Simulation summary

Sc2InAl2N5 (R3m), neutral Sc on the Al site (site 2 of 2), supercell of 40 atoms by GGA-PBE => average outward breathing displacement of the defect's nearest neighbours 0.078 Å, maximum host-atom displacement 0.096 Å
ordered CaAs2.5P0.5 (Cm) by TPSS (remark: doubtful: it includes the strain energy of another functional's geometry) => formation energy referenced to the C2/m phases of CaAs3 and CaP3 11.00 meV per atom
ordered Rb0.75Na0.25F (Pm-3m) by AM05 (remark: doubtful: the cell and its end members may not have kept one structure) => formation energy referenced to the Fm-3m phases of NaF and RbF 77.25 meV per atom
PbSnSSe (11-20) (P3m1), 8.2 Å thin film by GGA-PBEsol => electron affinity χ 3.87 eV
InGa2SbAs2 (P3m1), (11-20) surface, 6.4 Å film by HSE => calculated direct band gap 1.155 eV
Ge4ZrNbTi2O16 (I222) by MACE-MPA-0 (machine-learned potential) => cell volume per atom 12.2 A^3/atom
baddeleyite-type hafnium oxide (001), 5.2 Å thin film by GGA-PBE => E_vac − E_VBM 7.06 eV
ordered GeS0.25Se0.75 (Pm), Ge-site Sb (site 1 of 4), 6.25% Sb doping by rev-vdW-DF2 (remark: doubtful) => relative change in mean atomic volume -0.594 %
TiMoPt2Ni2 (010) (Cm), 5.5 Å thin film by DFT-LDA => density of electronic states g(E) within roughly 0.2 eV on either side of the Fermi level 0.943 states/eV per atom
matlockite (PbFCl) (P4/nmm), (100) surface, 8.1 Å film by HSE06@PBE => calculated direct band gap 4.946 eV [expt.: bulk PbFCl (P4/nmm): optical gap = 4.59 eV (single crystal, transmission edge)]
Mg3CdH2F6 (C2/m) by PBE+D3(BJ) (remark: doubtful: it includes the strain energy of another functional's geometry) => formation energy referenced to the Cmmm phases of Mg3CdF8 and Mg3CdH8 -27.82 meV per atom
Mg3SSe2 (11-20) (P3m1), 6.2 Å thin film by r²SCAN => electron affinity χ 2.86 eV
ordered SnBr0.5I1.5 (P3m1), neutral Sn vacancy (next to 6 I), supercell of 24 atoms by optB88-vdW (remark: doubtful: the moment doesn't fit the electron count, so bands are partly filled on this k-mesh) => net magnetic moment of the simulation cell (spin only) 0.667 Bohr magnetons, largest local magnetic moment (spin contribution) 0.044 Bohr magnetons
Ti2ZrS6 (P-3m1), neutral S vacancy (site 1 of 3), supercell of 36 atoms by r2SCAN+D3(BJ) (remark: doubtful: the moment doesn't fit the electron count, so bands are partly filled on this k-mesh) => net magnetic moment of the simulation cell (spin only) 1.144 Bohr magnetons, largest local magnetic moment (spin contribution) 0.164 Bohr magnetons
MoSSe (Cm), freestanding sheet, thickness of 3 layers by HSE06@PBE => calculated direct band gap 1.855 eV
ordered In0.5Ga0.5Se, freestanding sheet by HSE (remark: doubtful) => electron affinity χ 3.96 eV
CoCuAl3 (11-20) (P3m1), 8.1 Å thin film by GGA-PBEsol => work function 4.70 eV
Ta6CN5 (Amm2), (010) surface, 13.7 Å film by RPBE => calculated band-gap energy 0.00 eV
NbOCl3 (P-421m), N substituting for O, 25% N by rev-vdW-DF2 => net magnetic moment of the simulation cell (spin only) 0.999 Bohr magnetons, largest local magnetic moment (spin contribution) 0.568 Bohr magnetons
scotlandite (lead sulfite), (010) facet, 5.4 Å thin film by DFT-LDA => electron affinity χ 2.94 eV
Ta3CN2 (Amm2) by GGA-PBEsol => density of electronic states g(E) within roughly 0.2 eV on either side of the Fermi level 0.220 states/eV per atom
Mo3Al3Si2Ge (C2) by r²SCAN => calculated band-gap energy 0.00 eV
Ru3Pt (Imm2), (100) surface, 8.1 Å film by DFT-LDA => density of electronic states g(E) within roughly 0.2 eV on either side of the Fermi level 1.463 states/eV per atom
HfZrTiGeO8 (I-4), neutral O vacancy (next to 1 Ge), supercell of 24 atoms by GGA-PBEsol => maximum host-atom displacement 0.323 Å